First-principles data

tetragonal Sn2GeC (P-4m2, tetragonal); DFT-r2SCAN; atomic volume: 22 Å3/atom
Ru2CoAl3 (Cmmm); DFT-PBEsol; lowest optical phonon frequency at Γ (imaginary shown as negative): 117.1 cm^-1
monoclinic Ir4ZnAlB4 (C2/m, monoclinic), neutral Ir vacancy defect (VIr) (site 1 of 2), 30 atoms per supercell, pure elements as reference; DFT-r2SCAN (remark: doubtful: it includes the strain energy of another functional's geometry); E_f: 2.8 eV
Al2InGaSe4, sheet; PBE+D3(BJ) (remark: doubtful); conduction band minimum below the vacuum level: 3.9 eV
1T-hafnium(IV) selenide, atomically thin sheet, layer number N = 1; WC; calculated electronic band gap: 0.5 eV; vs measured: bulk HfSe2 (1T octahedral layered, P-3m1): band gap 1.13 eV
Sr2Pb3 (P4/mbm), (100) surface, 12.6 Å film; DFT-PBE; D(E) averaged from about 0.2 eV below to about 0.2 eV above EF: 0.587 states/eV per atom
cubic Cu3AgCl4 (P-43m, cubic); GFN1-xTB (tight binding); electron band mass: 0.55 m_e
(1 0 0)-oriented tetragonal zirconium(IV) oxide surface (P4_2/nmc, tetragonal), 10.8 Å thin film; HSE06@PBE; calculated electronic band gap: 5.4 eV; vs measured: bulk ZrO2 (tetragonal, P42/nmc): band gap 5.8 eV
Zr6NiTe2 (P-62m); PET-OMat-S (machine-learned potential); atomic volume: 21 Å3/atom
orthorhombic TaPt3 (Pmmn, orthorhombic), Zn substitutional on Pt (ZnPt) (site 2 of 2), doped with 4.17% zinc; DFT-r2SCAN; a: 4.605 angstrom; lattice parameter b: 5.565 angstrom; c-axis length: 4.874 angstrom; average bond length at the dopant site (12 nearest neighbors): 2.785 angstrom; change in cell volume per atom: -0.193 %
tetragonal ordered Al0.25In0.25Ga0.5Sb (P-42m, tetragonal); DFT-r2SCAN; atomic volume: 31 Å3/atom
TaNb4N5 (P-6m2); DFT-r2SCAN; a: 2.949 angstrom; c-axis length: 14.39 angstrom
(1 1 0)-oriented gallium monoarsenide surface, 22.4 Å thin film; DFT (LDA); calculated minimum direct energy gap: 0.410 eV; vs measured: bulk GaAs (zincblende, F-43m): band gap 1.4 eV
monoclinic Mg2ZnO3 (P2/m, monoclinic), neutral O vacancy defect (VO) (site 4 of 4), 48 atoms per supercell, pure elements as reference; DFT-r2SCAN; E_f: 6.2 eV
tetragonal ordered Mg0.5Cd0.25Zn0.25S (I-42m, tetragonal), Cu substitutional on Zn (CuZn), +1.2% biaxial strain in the (001) plane, 1/4 doping; SevenNet-0 (machine-learned potential); energy of substitution: 1.6 eV
(1 0 0)-oriented monoclinic aluminum orthotantalate surface (C2/m, monoclinic), 5.8 Å thin film; HSE06@PBE; valence band maximum below the vacuum level: 8.9 eV
(11-20)-oriented trigonal Ga2SiTe surface (P3m1, trigonal), 8.3 Å thin film; DFT-PBE; calculated electronic band gap: 0.9 eV
(0 1 0)-oriented orthorhombic ordered WSi1.5Ge0.5 surface (Amm2, orthorhombic), 6.9 Å thin film; SevenNet-0 (machine-learned potential); surface formation energy: 1.2 J/m2
vacancy-ordered double perovskite Cs2SnCl6 (Fm-3m), neutral Cl vacancy, 36-atom cell, from the pure elements; r²SCAN+rVV10 (remark: doubtful: it includes the strain energy of another functional's geometry); E_f: 2.7 eV
YCI, N substituting for C in a sheet, 25% N; DFT-r2SCAN; z_max − z_min of the atomic positions: 6.970 angstrom; mean dopant–nearest-neighbour distance: 1.350 angstrom; per-atom area change ΔA/A0: 0.409 %
(11-20)-oriented rhombohedral ordered YSc0.5In0.5N2 surface (R-3m, rhombohedral), 8.3 Å thin film; HSEsol; calculated electronic band gap: 1.4 eV
hexagonal SrPd5 (P6/mmm, hexagonal), neutral Pd vacancy defect (VPd) (6-fold site), Pd-rich limit, 36-atom supercell; MACE-MPA-0 (machine-learned potential); E_f: 0.7 eV
Al6P2SbAs3 (Cm); DFT-PBE (remark: doubtful); harmonic average of the effective mass of holes over crystal directions: 0.283 m_e
rhombohedral PbSi3GeC5 (R3m, rhombohedral); DFT-PBEsol; atomic volume: 12 Å3/atom